Simulation summary

crystal & space group & measured & method & result \\
\hline
calcium cyanamide (CaCN$_{2}$) & I4/mcm & CaCN2 (R-3m): highest zone-centre phonon 2031 cm⁻¹ (powder, IR absorption) & a learned potential, harmonic, on a structure that the potential relaxed and DFT didn't & lowest optical phonon at Γ (negative if imaginary) by a learned potential 171 cm⁻¹; highest phonon at Γ without the LO shift by a learned potential 2014 cm⁻¹; lowest phonon among the waves that double the cell (negative if imaginary) by a learned potential 111 cm⁻¹; most imaginary phonon (negative, or 0 if there is none) by a learned potential 0 cm⁻¹; top of the phonon spectrum by a learned potential 2115 cm⁻¹; mean phonon frequency by a learned potential 551 cm⁻¹ \\
BaLaTe4 & P4/nbm & - & DFT (PBE) & formation energy -1.2 eV per atom \\
magnesium beryllium boride MgBe$_{4}$B$_{3}$ & P4/mmm & - & r2SCAN meta-GGA & density 2.25 g/cm³; cohesive energy 4.44 eV/atom; states at Fermi level 0.20 per eV per atom \\
magnesium cobalt boride Mg$_{3}$Co$_{5}$B$_{2}$ & Pbam & - & r2SCAN meta-GGA & magnetic moment 0.0 μB per atom \\
ordered InSb$_{0.75}$P$_{0.25}$ & Pmm2 & - & r²SCAN+rVV10 & shear modulus 24 GPa; Young's modulus 63 GPa \\
Rh2O3(II)-type iron(III) oxide & Pbcn & - & a study of an altermagnet's splitting in HSE06 (with r²SCAN+U+rVV10's k-mesh correction) & mean altermagnetic splitting in HSE06 0.046 eV \\
LiLaGe & P-62m & - & r2SCAN meta-GGA & magnetic moment 0.0 μB per atom \\
nickel chromium titanium oxide Ni$_{2}$CrTiO$_{6}$ & R3 & - & r2SCAN meta-GGA & calculated band gap 0.5 eV \\
sodium iridium tin carbide Na$_{2}$Ir$_{2}$SnC & Immm & - & r2SCAN meta-GGA & magnetic moment 0.0 μB per atom \\
defect chalcopyrite zinc aluminum telluride & - & density 4.95 g/cm³ (defect chalcopyrite, structure assignment uncertain) & HSEsol & calculated least direct gap 2.52 eV; density 4.99 g/cm³ \\
orthorhombic perovskite calcium zirconium sulfide & - & - & r2SCAN meta-GGA & formation energy -2.0 eV per atom \\
lithium silver oxide Li$_{5}$AgO$_{4}$ & C2/m & - & r2SCAN meta-GGA & magnetic moment 0.0 μB per atom \\